AlB2-type vanadium diboride (P6/mmm), -2.4% biaxial strain in the (0001) plane | r2SCAN | atomic volume: 7.5 A^3/atom [observed: unstrained VB2 (P6/mmm): volume 7.82 Å³/atom (diffraction)]
delta-hafnium mononitride | r2SCAN (remark: without LO-TO splitting) | highest-frequency Γ mode without LO–TO splitting: 500 cm-1
Hf4CuAl (P4/mmm) | optB88-vdW | DOS within ~0.2 eV of E_F: 0.785 states/eV per atom
BaPtTeS6 (P-31c) | PBEsol | CBM effective mass: 1.88 m_e
BaSr3O3 (Imm2) | PBEsol | theoretical minimum direct band gap: 0.272 eV
C23H12F3NO6S4 (P-1) | HSE06+D3(BJ) | theoretical energy gap: 1.77 eV
Sr2Mg2ZnGa3Si4 (Cm) | PET-OMat-S (machine-learned potential) | modulus of rigidity (Hill average): 25.90 GPa | polycrystalline Young's modulus (Hill): 66.34 GPa | Poisson's ratio from the Hill-averaged bulk and shear moduli: 0.281 | v_L (polycrystal): 4.549 km s⁻¹ | S-wave velocity of the polycrystalline material: 2.513 km s⁻¹ | Debye temperature (elastic): 304.1 K
Ag3PS4 (I-42m), -2% biaxial strain in the (001) plane | GW (G₀W₀@HSE06) | theoretical energy gap: 2.42 eV [observed: unstrained Ag3PS4 (Pmn21): band gap 2.43 eV (powder, diffuse reflectance)]
indium niobate (InNbO4) (C2/c), on the lattice of BiNbO4 | r2SCAN | threshold energy for strong absorption (10 per micrometer): 3.295 eV | reflectance at 589 nm: 17.22 % | n(589 nm): 2.419 | Im(ñ) at 589 nm: 0.000 | n(193 nm): 2.074 | Im(ñ) at 193 nm: 1.242
UAgSb2 (P4/nmm) | HISS | theoretical energy gap: 0.00 eV
Ni2AuIn (P4/mmm), -0.75% biaxial strain in the (100) plane | MACE-MPA-0 (machine-learned potential) | strain energy: 0.960 meV atom⁻¹ | direction-averaged in-plane stress σ_ip (positive for tension): -1.395 GPa
Ta2Sn3S3Se7 (P3m1) | HSE06 (remark: doubtful: it includes the strain energy of another functional's geometry) | enthalpy of formation: -0.56 eV/atom
La6Sb3PSe2 (C2/m) | r2SCAN | atomic volume: 31.7 A^3/atom
calcium peroxide (CaO2) (C2/c) | PBEsol | atomic volume: 12.2 A^3/atom
Ta4IrCu3 (Pmmm), +2.25% uniaxial strain along [010] | HSE06 | theoretical energy gap: 0.00 eV
γ-TeO2 (P212121), +1% uniaxial strain along [001] | HSE06 | theoretical minimum direct band gap: 4.601 eV | median photon energy of the optical transitions: 8.244 eV | strain energy: 0.059 meV atom⁻¹ | uniaxial stress (+ tensile, − compressive): 0.370 GPa [observed: unstrained TeO2 (alpha-TeO2 (paratellurite), P41212): smallest direct gap 3.79 eV (powder, diffuse reflectance spectroscopy)]